Computed values

Calculations on titanium tantalum germanide (Ti₂TaGe₃) [P2/m] with DFT-HSE06 yield a volume of 16 Å³/atom.

Calculations on Ag2CuIn [I4/mmm] with PET-OMat-S (machine-learned potential) yield a volume of 17 Å³/atom.

Calculations on LiSb3O4Cl2 [Amm2] (+2% biaxial strain in the (100) plane) with DFT-HSE06 yield a volume of 17 Å³/atom.

With r2SCAN+SOC, we obtain for Cu₂In intermetallic [C2/c] a volume of 15 Å³/atom.

In the lab, InSb (F-43m) shows a volume of 33.85 Å³/atom (diffraction). With DFT-r2SCAN, we obtain for indium antimonide [I4/m] a volume of 28 Å³/atom.

Calculations on LaScSe2 [P4/mmm] with DFT-HSE06 yield a volume of 25 Å³/atom.

With DFT-r2SCAN, we obtain for MgHg2Zn3Se6 [P3m1] a volume of 26 Å³/atom.

Measurements on LaGe (Cmcm) find a volume of 26.46 Å³/atom (diffraction). With SevenNet-l3i5 (machine-learned potential), we obtain for lanthanum monogermanide [P2₁/m] a volume of 27 Å³/atom.

With PET-OMAD-S (machine-learned potential), we obtain for LiVPd₂ intermetallic [P4/mmm] a volume of 13 Å³/atom.

With SCAN, we obtain for ZrNbAl intermetallic [P6₃/mmc] a volume of 19 Å³/atom.

With r2SCAN+rVV10, we obtain for ruthenium lithium oxide (RuLiO₃) [Pmmm] a volume of 11 Å³/atom.

In experiments on unstrained YInO3 (P63cm), the volume is 13.86 Å³/atom (diffraction). Calculations on yttrium indium oxide [Pnma] (+1.6% biaxial strain in the (010) plane) with DFT-r2SCAN yield a volume of 13 Å³/atom.

With DFT-HSE06, we obtain for LaYGaIn intermetallic [F-43m] a volume of 27 Å³/atom.

With HSE06+D3(BJ), we obtain for As₃PO₄F₄ [P1] a volume of 16 Å³/atom.

Calculations on Mg₂Cd₃S₄Se [Imm2] (-0.75% biaxial strain in the (001) plane) with PET-OMAD-S (machine-learned potential) yield a volume of 24 Å³/atom.

Calculations on MnOsAl [P4/nmm] (-2% uniaxial strain along [100]) with PET-OMat-S (machine-learned potential) yield a volume of 13 Å³/atom.

Calculations on lithium iridium selenide (LiIrSe₂) [P-3m1] with r2SCAN+D3(BJ)-ATM yield a volume of 18 Å³/atom.

Calculations on Zn₅Ag intermetallic [P4/mmm] with DFT (LDA) yield a volume of 14 Å³/atom.

Calculations on Ag3NbS2TeSe [Cm] with DFT-PBEsol yield a volume of 28 Å³/atom.

With SevenNet-0 (machine-learned potential), we obtain for TiMoAuAl intermetallic [Pmmm] a volume of 16 Å³/atom.

Calculations on BaFeTeO₆ [P312] with DFT-r2SCAN (remark: doubtful) yield a volume of 15 Å³/atom.

With HISS, we obtain for Sn₃Ge₂Si₃ [P3m1] (at 1.5 GPa) a volume of 25 Å³/atom.

With SevenNet-0 (machine-learned potential), we obtain for Ba₄SeTe₃ [Cmmm] (-0.8% biaxial strain in the (001) plane) a volume of 41 Å³/atom.

With DFT-PBEsol, we obtain for Y₄GePTe₂ [P2/m] a volume of 26 Å³/atom.

Calculations on barium tantalum nitride (Ba₃TaN₃) [Cmcm] with DFT-PBEsol yield a volume of 23 Å³/atom.

Calculations on Si₄Ge₃Sn [Pm] with DFT-PBEsol yield a volume of 23 Å³/atom.

In the lab, unstrained BaAl2O4 (P6322) shows a volume of 14.88 Å³/atom (diffraction). Calculations on paraelectric barium aluminate (+1.5% uniaxial strain along [1-100]) with DFT-HSE06 yield a volume of 15 Å³/atom.

With DFT-HSE06, we obtain for lithium telluride (Li₃Te₂) [P4mm] a volume of 24 Å³/atom.

Calculations on LaRhAl₅ intermetallic [P4/mmm] with PET-OMAD-S (machine-learned potential) yield a volume of 19 Å³/atom.

With DFT-HSE06, we obtain for HfTi₂Mo intermetallic [Immm] a volume of 18 Å³/atom.

Calculations on phosphorus trichloride [P6₃] (at 1 GPa) with PET-MAD-S 1.6+D3(BJ) (machine-learned potential) yield a volume of 27 Å³/atom.

When unstrained TaO (Fm-3m) is measured, the volume is 10.50 Å³/atom (diffraction). With DFT-PBEsol, we obtain for tantalum monoxide [P4/nmm] (-1.2% uniaxial strain along [001]) a volume of 11 Å³/atom.